DFT results

HSE run on Mg2Pb5Se7 in P-1, Au substituting for Mg, 1 in 4 (remark: doubtful: it includes the strain energy of another functional's geometry) finished: substitutional energy = 3.33 eV
PET-OMat-S (machine-learned potential) run on Mg3Pd12Ga in P4/mmm, neutral Pd vacancy (site 4 of 5), 32-atom cell, from the pure elements finished: E_f = 1.15 eV
HSE06+D3 run on RhSbSe4 in C2/m finished: average interlayer spacing = 5.946 angstrom
PET-OMat-S (machine-learned potential) run on K3NbSe2Te2 in Fmm2 finished: compression modulus = 13 GPa
r²SCAN run on (101) Fe4Mn3 surface in I4/mmm, 8.2 Å film (remark: doubtful: the cells may differ in a second way, such as a distortion that only some of them made, so their differences needn't come from the stated change) finished: surface energy = 1.46 J/m^2
GGA-PBEsol run on Ge3N4 in I41/amd, Bi substituting for Ge (4-fold site), 1 in 12 finished: computed energy separation between the highest filled and lowest empty states = 0.000 eV
HSE run on Nb2VSe4 in C2/m, (010) surface, 6.9 Å film (remark: not the ground state; doubtful) finished: E_vac − E_CBM = 4.56 eV
LDA run on (101) Au2In surface in I4/mcm, 11.4 Å film (remark: doubtful: it includes the strain energy of another functional's geometry) finished: surface energy = 1.15 J/m^2
r2SCAN+SOC run on β1-AlCu3 in Fm-3m, Ge substituting for Al, 1 in 8 (remark: doubtful) finished: substitutional energy = 1.01 eV
HSE run on (101) AgPdSn4 surface in P4/mmm, 7.6 Å film (remark: doubtful: it includes the strain energy of another functional's geometry) finished: surface energy = 0.46 J/m^2
r²SCAN run on (110) Co3Ga2 surface in P4/mmm, 4.0 Å film (remark: doubtful) finished: surface energy = 1.57 J/m^2
r2SCAN+D4 run on As2Ga3InN2 in P3m1, neutral As vacancy (next to 1 Ga and 3 In), 32-atom cell, from the pure elements (remark: doubtful: it includes the strain energy of another functional's geometry) finished: E_f = -0.27 eV
MS-B86bl run on Na2Pb2S3 in P-1, Sb substituting for Pb, 1 in 10 finished: computed maximum gap around the Fermi energy = 1.337 eV, computed energy separation between the highest filled and lowest empty states = 0.000 eV
r²SCAN run on CsGaHg2Te4 in I222, P substituting for Te, 1 in 16 finished: net spin magnetic moment per cell = 1 μ_B, maximum site-projected spin moment = 0.468 μ_B
r²SCAN run on (10-10) Cu3Ni3Ti2 surface in R32, 5.9 Å film finished: surface energy = 2.22 J/m^2
r²SCAN run on As2NRu2Sr2 in C2/m finished: density of states N(E) averaged over approximately EF ± 0.4 eV = 0.476 states/eV per atom
r²SCAN run on (100) Ag3CuIn surface in Pnma, 10.5 Å film finished: surface energy = 1.09 J/m^2
HSE run on (11-20) Ga2NiRh3 surface in P-3m1, 8.4 Å film (remark: doubtful: it includes the strain energy of another functional's geometry) finished: surface energy = 1.86 J/m^2
HSE12 run on gamma-Ti3O5 in C2/c (remark: doubtful: a missing or small moment may come from starting with too little spin, or none) finished: density of states N(E) averaged over approximately EF ± 0.4 eV = 0.051 states/eV per atom
r²SCAN run on (110) GeRu3Si2 surface in P4/mmm, 6.2 Å film finished: work function φ = 4.86 eV
rVV10 run on Pt2SSe5Ta in Cm finished: heat of formation = -0.43 eV per atom
GGA-PBEsol run on MnFe2Ge in I4/mmm finished: net spin moment = 0.75 μB/atom; vs lab value: MnFe2Ge (alloy, P63/mmc): saturation moment per atom 1.275 μB (10 K, SQUID magnetometry up to 5 T)
GGA-PBEsol run on Co4Cu5 in I4/mmm finished: net spin moment = 0.70 μB/atom
GGA-PBEsol run on (100) AuZr8 surface in I4/mmm, 4.8 Å film finished: density of states N(E) averaged over approximately EF ± 0.2 eV = 1.731 states/eV per atom
r2SCAN+rVV10 run on Co5Cu2Ni in Pmm2, neutral Co vacancy (next to 8 Co and 4 Cu), 32-atom cell finished: density of states N(E) averaged over approximately EF ± 0.4 eV = 0.829 states/eV per atom, spin polarisation of the electronic states near the Fermi level = -66.46 %, net spin magnetic moment per cell = 37.84 μ_B, maximum site-projected spin moment = 1.974 μ_B
LDA run on B11 AuTi, Zr substituting for Au, 1 in 16 finished: density of states N(E) averaged over approximately EF ± 0.4 eV = 0.770 states/eV per atom
r²SCAN run on MgSc2YZn4 in R-3m finished: computed electronic band gap = 0.00 eV
r2SCAN+rVV10 run on BrCl3Mo in Immm finished: computed electronic band gap = 0.18 eV
GAM run on KNp2Se6 in Immm, Ba substituting for K, 1 in 4 finished: density of states N(E) averaged over approximately EF ± 0.4 eV = 1.088 states/eV per atom, spin polarisation of the electronic states near the Fermi level = 91.49 %, maximum site-projected spin moment = 3.678 μ_B
v2-sregTM run on Pd2Au3Sn2 in C2/m, (010) surface, 3.5 Å film finished: computed electronic band gap = 0.00 eV
r²SCAN run on H2I2O3Pb3 in P-1, neutral H vacancy, 40-atom cell finished: mean radial displacement of the defect's first coordination shell (positive outward) = 0.252 angstrom, maximum host-atom displacement = 0.376 angstrom
LDA run on (010) In3S6Sb surface in P21/m, 5.8 Å film finished: VBM depth below vacuum = 5.69 eV